Zr3GaSc2N6 (C2/m) by DFT (PBEsol) => mean atomic volume 11 A^3/atom
RhZn6Ti (Fm-3m) by DFT (r2SCAN) => mean atomic volume 14 A^3/atom
AlCuPtTa (F-43m) by DFT (PBEsol) => mean atomic volume 15 A^3/atom
CsCuCl2 (P4/nmm) by DFT (PBEsol) => mean atomic volume 26 A^3/atom
AlGa2As3 (P3m1) by PET-MAD-S 1.6+D3(BJ) (machine-learned potential) => mean atomic volume 22 A^3/atom
GaLuO3 (R-3c) by WC => mean atomic volume 11 A^3/atom
Sc3As2S (Immm), biaxially strained by -3% in the (100) plane by DFT (r2SCAN) => mean atomic volume 19 A^3/atom
ordered Sc0.5In0.25Al0.25N (Pm) by DFT (r2SCAN) => mean atomic volume 14 A^3/atom
CuBaP (P-6m2) by CAM-B3LYP => mean atomic volume 24 A^3/atom
Hg2BeSeTe2 (Imm2), at 3 GPa by r²SCANh+SOC => mean atomic volume 27 A^3/atom
Al2GaP2As (P3m1), uniaxial strain ε = +1% along [11-20] by rSCAN => mean atomic volume 21 A^3/atom
W2V2Ge3Si5 (P4mm) by r²SCAN+rVV10 => mean atomic volume 14 A^3/atom
Ta2MnVPt4 (Cmmm) by hybrid DFT (HSE06) => mean atomic volume 15 A^3/atom
W5Ti3 (Cmmm) by HISS => mean atomic volume 16 A^3/atom
Ir5LiAl4 (P4/mmm) by PET-MAD-S 1.6 (machine-learned potential) => mean atomic volume 13 A^3/atom
CV2 (P-3m1) by MACE-MPA-0 (machine-learned potential) => mean atomic volume 11 A^3/atom; vs measured: CV2 (Pbcn): volume 10.99 Å³/atom (diffraction)
Mn2EuSb2 (P-3m1) by DFT (PBEsol) (remark: not the ground state) => mean atomic volume 23 A^3/atom
ordered Sc0.25Ga0.25Al0.5N (Cmmm), uniaxial strain ε = +0.75% along [100] by hybrid DFT (HSE06) => mean atomic volume 9 A^3/atom
B3 beryllium selenide, biaxially strained by +1.2% in the (111) plane by hybrid DFT (HSE06) => mean atomic volume 17 A^3/atom
Au2PtPd3Hf2 (C222) by PET-OMAD-S (machine-learned potential) => mean atomic volume 16 A^3/atom
Cu3BaB2 (P6/mmm) by PET-MAD-S 1.6 (machine-learned potential) => mean atomic volume 14 A^3/atom
C54 TiGe2 (Fddd), -0.5% biaxial strain in the (001) plane by DFT (PBEsol) => mean atomic volume 15 A^3/atom; vs measured: unstrained TiGe2 (Fddd): volume 15.97 Å³/atom (diffraction)
Ga4B2As3Sb3 (P3m1), biaxially strained by +1% in the (0001) plane by DFT (PBEsol) => mean atomic volume 23 A^3/atom
indium(I) selenide (P-3m1), biaxially strained by -1% in the (11-20) plane by MACE-MPA-0 (machine-learned potential) => mean atomic volume 28 A^3/atom